1. IrCoCuAl, (110) film, thickness of about 8 Å, with substitution of the outermost Al by Ru: SCAN+rVV10 calculated band gap 0.00 eV
2. α-tin monoxide (P4/nmm, tetragonal), C-for-O substitution, sublattice concentration 1/16: r²SCAN+rVV10 (remark: doubtful: the average over energy may be far from the value at the Fermi level itself, and can even change the other way) DOS near E_F (about ±0.4 eV) 0.103 states/eV per atom
3. Mo2W2PdPt7 (Pmm2, orthorhombic): DFT-LDA (remark: doubtful: it includes the strain energy of another functional's geometry) ΔH_f -0.36 eV atom⁻¹
4. Mn2FeNi (Cm, monoclinic): hybrid DFT (HSE06) DOS near E_F (about ±0.4 eV) 0.800 states/eV per atom
5. Cs2TiSb2 (Ibam), neutral Cs interstitial, 30-atom cell: DFT-LDA total magnetization of the cell 0.993 Bohr magnetons, maximum atom-resolved spin moment 0.364 Bohr magnetons
6. Ni5O8 (C2/m, monoclinic): r²SCAN+rVV10 (remark: not the ground state) ΔH_f -1.07 eV atom⁻¹
7. VAu3 (P4/nmm, tetragonal), (100) slab, d_slab = 6.2 Å: r²SCAN+SOC vacuum work function 4.75 eV
8. YPd3Ga4 (P4/mmm), Si substituting for Ga, 1 in 16: SG4 DOS near E_F (about ±0.4 eV) 0.468 states/eV per atom
9. Lu2Si2O7 (lutetium pyrosilicate) (C2/m, monoclinic), Ni-for-Si substitution, sublattice concentration 1/6: hybrid DFT (HSE06) calculated widest DOS gap near the Fermi level E_F 2.512 eV, calculated HOMO-LUMO energy gap ΔE_HL 1.581 eV, total magnetization of the cell 4 Bohr magnetons, maximum atom-resolved spin moment 2.214 Bohr magnetons [experimental value: undoped Lu2Si2O7 (C2/m): optical gap = 7.15 eV (10 K, exciton peak in synchrotron VUV luminescence excitation)]
10. orthorhombic-I hafnia (Pbca, orthorhombic), (010) slab, d_slab = 10.0 Å: DFT (r2SCAN) electron affinity (EA) 3.07 eV [experimental value: HfO2 (phase not stated): electron affinity = 2.7 eV]
11. CaNi2Cu4 (I4/mmm): hybrid DFT (HSE06) calculated band gap 0.00 eV
12. VSiC2 (P3m1), neutral C vacancy (site 4 of 6), 48-atom cell, from the pure elements: DFT (r2SCAN) formation energy E_f 2.60 eV